Computed values

formula  symmetry  system  functional  remark  result  measured
GeSb  P6<sub>3</sub>/mmc  -  LDA (VWN)  -  electronic density of states at the Fermi level N(E<sub>F</sub>) 0.449 states/eV per atom; Fermi velocity averaged over the Fermi surface 8.294 10⁵ m/s  -
Hg<sub>2</sub>SSe  P3m1  -  PBE  -  B<sub>0</sub> 46 GPa  -
Ga<sub>4</sub>Ru<sub>3</sub>  C2/m  +1% biaxial strain in the (100) plane, other dimensions held  PBEsol  -  near-Fermi-level density of states (DOS, window half-width ≈ 0.2 eV) 0.767 states/eV per atom; strain-induced change in total energy 3.088 meV per atom; mean in-plane stress (negative in compression) 2.871 GPa  -
GeO  P4/nmm  at 0.5 GPa  GW (G0W0@PBE)  -  calculated smallest valence-to-conduction band gap at the same k-point 2.501 eV  -
GeHfO<sub>4</sub>  Cmmm  -  revPBE  without LO-TO splitting  top zone-centre optical mode 755 1/cm  -
Sn<sub>4</sub>Cu  Ccce  +2% biaxial strain in the (001) plane  CHGNet 0.3.0 (machine-learned potential)  -  V/N 25 A^3/atom  -
W<sub>3</sub>V  Cmmm  -  WC  -  near-Fermi-level density of states (DOS, window half-width ≈ 0.2 eV) 0.473 states/eV per atom  -
Zn<sub>3</sub>CdS<sub>2</sub>Te<sub>2</sub>  Cmm2  +1% biaxial strain in the (010) plane  PET-MAD-S 1.6 (machine-learned potential)  -  strain-induced change in total energy 1.623 meV per atom; mean in-plane stress (negative in compression) 0.998 GPa  -
wurtzite CdSe  P63mc  +2.25% shear strain between [11-20] and [1-100]  HSEsol  -  calculated smallest valence-to-conduction band gap at the same k-point 1.560 eV  unstrained CdSe (P63mc): band gap 1.7 eV (bulk)
Al<sub>3</sub>GaAs<sub>4</sub>  Cc  -  TPSS  -  calculated band-gap energy 1.5 eV  Ga0.25Al0.75As (alloy, F-43m): band gap 2.0 eV (300 K, indirect, Schottky barrier photoresponse)
FeNiSi2  Pmn21  -1.5% biaxial strain in the (001) plane  PET-OMat-S (machine-learned potential)  -  V/N 12 A^3/atom  -
Al<sub>2</sub>PAs  R3m  +4.5% biaxial strain in the (0001) plane, other dimensions held  RPBE  -  strain-induced change in total energy 45.62 meV per atom; mean in-plane stress (negative in compression) 6.495 GPa  -
MoTe<sub>2</sub>  -  2D slab, +1.6% uniaxial strain in its plane, at right angles to a shortest lattice vector  PBEsol  -  ionization potential (IP) 5.0 eV  -
Re3N  P-6m2  +1% biaxial strain in the (11-20) plane  PBEsol  doubtful: the k-mesh, or the interpolation on it, may be too coarse  near-Fermi-level density of states (DOS, window half-width ≈ 0.2 eV) 0.450 states/eV per atom; Fermi velocity averaged over the Fermi surface 5.928 10⁵ m/s  -
TiMoRu2Si2  Pmc21  -  r2SCAN  doubtful: it includes the strain energy of another functional's geometry  ΔE<sub>f</sub> -0.6 eV/atom  -
MoTi  Cmmm  -  PBEsol  -  lowest zone-center optical phonon frequency (negative if imaginary) 175.2 1/cm  -
TaNbN2  Pmma  -0.5% uniaxial strain along [010]  PET-OMat-S (machine-learned potential)  -  strain-induced change in total energy 0.393 meV per atom; uniaxial stress (+ tensile, − compressive) -2.260 GPa  -
Co<sub>6</sub>LiP<sub>4</sub>  P-6m2  -  WC  -  near-Fermi-level density of states (DOS, window half-width ≈ 0.4 eV) 0.592 states/eV per atom  -
Al4N3P  Pm  -  PET-MAD-S 1.6 (machine-learned potential)  -  ΔE<sub>f</sub> -1.2 eV/atom  -
Nb<sub>3</sub>Zr<sub>2</sub>C<sub>2</sub>N<sub>3</sub>  Cm  -  PET-OMAD-S (machine-learned potential)  -  V/N 11 A^3/atom  -
Al<sub>3</sub>NPAs  P3m1  on the lattice of Ga3NPAs  LDA  -  mean NN distance 2.152 Å; mean radius of the first coordination shell around the aluminum site 2.239 Å  -
Zn<sub>2</sub>SeTe  P3m1  -  LDA  without LO-TO splitting  top zone-centre optical mode 228 1/cm  -
HfGe<sub>2</sub>Si<sub>3</sub>N<sub>8</sub>  C2  -  PBEsol  without LO-TO splitting  top zone-centre optical mode 936 1/cm  -
PtZrSi  Pnma  -3% biaxial strain in the (001) plane  PBEsol  -  unit cell dimension a 6.385 Å; unit-cell parameter b 3.769 Å; unit cell dimension c 7.710 Å; density 11.26 g/cm3; mean NN distance 2.530 Å; minimum distance from Pt to its nearest neighbors 2.454 Å  PtZrSi (Pnma): a = 6.597, b = 3.902, c = 7.54 Å (295 K, diffraction, on the paper's own axes)